tetragonal Co4NiIn5 (#123) by r2SCAN -> bulk elastic modulus 114 GPa
K3La3HfSe8 (R-3m) by r2SCAN with spin–orbit coupling -> valence-band spin-splitting energy 0.00 meV, spin-splitting coefficient αVB 0.00 eV Å, magnitude of the conduction-band spin splitting 0.00 meV, coefficient α of the linear-in-k spin splitting in the conduction band 0.00 eV Å
NaCl-type PaC by r2SCAN -> shear elastic modulus 84.8 GPa, modulus of elasticity 220 GPa, Poisson's coefficient ν 0.30, ρ 12.3 g/cm³, bulk modulus B 180 GPa, universal elastic anisotropy index 0.07
Ruddlesden-Popper Sr2CoO4 by r2SCAN+U -> Im ε_inter at ħω = 0.5 eV 2.9, Im ε_inter at ħω = 0.75 eV 1.4, Im ε_inter at ħω = 1 eV 1.4, Im ε_inter at ħω = 1.25 eV 0.94, Im ε_inter at ħω = 1.5 eV 2.1, Im ε_inter at ħω = 2 eV 6.0
monoclinic FePdP6 (#12) by r2SCAN -> elastic constant C11 301 GPa, elastic constant C12 66.7 GPa, elastic constant C13 77.5 GPa, elastic constant C22 292 GPa, elastic constant C23 78.6 GPa, elastic constant C33 289 GPa
rhombohedral NaYIn2Br6 (#146) by r2SCAN+rVV10 -> EFG Vzz (Na) 0.23 ×10²¹ V/m², asymmetry parameter of the electric field gradient at Na 0.00, magnitude of CQ(Na) 0.575 MHz, highest-frequency Na NQR line 0.287 MHz, EFG Vzz (Y) 0.90 ×10²¹ V/m², asymmetry parameter of the electric field gradient at Y 0.00
tetragonal Ba8Bi5Br (#82) by r2SCAN+rVV10 -> cell volume per atom 42 Å^3/atom
spinel CuCr2Se4 by r2SCAN -> spontaneous magnetization 0.44 T, P(EF) 52 %; vs lab value: saturation moment per atom = 0.7186 μB (4.2 K, magnetometry)